Computed values

formula  symmetry  method  remark  result  lab value
Ag2HgGeTeS3  Cm  hybrid DFT (HSE06)  -  computed direct gap Eg^dir 0.88 eV; computed Eg^SOC 0.80 eV  -
Li₂TaNbO₆  R3  hybrid DFT (HSE06)  -  computed direct gap Eg^dir 5.16 eV; computed Eg^SOC 5.05 eV  -
KPt₂S₃  P-3m1  hybrid DFT (HSE06)  -  computed direct gap Eg^dir 2.27 eV; computed Eg^SOC 2.13 eV  -
RuPb  P2₁3  hybrid DFT (HSE06)  -  computed direct gap Eg^dir 0.42 eV  -
BaSeF  Cmce  HSEsol  -  computed direct gap Eg^dir 2.58 eV; crystal density 5.28 g cm⁻³; energy above the convex hull of competing phases 12 meV/atom  -
CuScW2O8  P2/c  hybrid DFT (HSE06)  -  computed direct gap Eg^dir 1.97 eV  -
BaCo3(P2O7)2  P21/c  r2SCAN+U  -  computed direct gap Eg^dir 3.65 eV  -
zinc-blende GeSi  F-43m  hybrid DFT (HSE06)  -  computed direct gap Eg^dir 2.62 eV; computed Eg^SOC 1.02 eV  Si0.5Ge0.5 (alloy, amorphous): optical gap = 1.43 eV (film, hydrogenated a-Si,Ge:H, about 50 at.% Ge, magnetron sputtered, Tauc plot)
LaMoO₄  P2₁/c  hybrid DFT (HSE06)  -  computed direct gap Eg^dir 1.54 eV  -
ScGa(BO₃)₂  R-3  hybrid DFT (HSE06)  -  computed direct gap Eg^dir 6.67 eV  -
InGa₂Sb₃  Cc  hybrid DFT (HSE06)  -  computed direct gap Eg^dir 0.65 eV  -
ZnGaAlSe₄  I-4  DFT (r2SCAN)  -  computed direct gap Eg^dir 2.55 eV  -
ZnGa₂GeN₄  Pmn2₁  hybrid DFT (HSE06)  -  computed direct gap Eg^dir 3.23 eV; computed Eg^SOC 3.23 eV  ZnGa2GeN4 (alloy, P63mc): band gap = 3.02 eV
NdSe2  P21/c  r2SCAN+rVV10  4f levels left out  computed direct gap Eg^dir 0.83 eV  -
LuYO₂(O₂)  Cm  hybrid DFT (HSE06)  -  computed direct gap Eg^dir 5.99 eV; crystal density 7.25 g cm⁻³; energy above the convex hull of competing phases 40 meV/atom  -
Er₂CO  R-3m  hybrid DFT (HSE06)  4f levels left out  computed direct gap Eg^dir 0.55 eV  -
Ge₂TeS  Pmc2₁  hybrid DFT (HSE06)  -  computed direct gap Eg^dir 1.19 eV  -
AgTaWO₆  R3  DFT (r2SCAN)  -  computed direct gap Eg^dir 2.17 eV  -
AgHg₂GaTe₄  I-42m  hybrid DFT (HSE06)  -  computed direct gap Eg^dir 0.61 eV  -
orthorhombic BaSi₂  -  hybrid DFT (HSE06)  -  computed direct gap Eg^dir 1.41 eV  BaSi2 (Pnma): smallest direct gap = 1.39 eV (film, 500 nm, 295 K, direct absorption edge from photocurrent spectrum)
InTaO4  C2/m  hybrid DFT (HSE06)  -  computed direct gap Eg^dir 5.75 eV; crystal density 7.02 g cm⁻³; energy above the convex hull of competing phases 31 meV/atom  -
Be₂Sn₂AsP₃  C2  hybrid DFT (HSE06)  -  computed direct gap Eg^dir 1.62 eV; computed Eg^SOC 1.45 eV  -
K₂MnCl₂F₄  I4/mmm  r2SCAN+U+rVV10  -  computed direct gap Eg^dir 2.39 eV  -
Li₂CdSnS₄  Pmn2₁  hybrid DFT (HSE06)  -  computed direct gap Eg^dir 3.10 eV; computed Eg^SOC 3.08 eV  band gap = 3.26 eV (orthorhombic)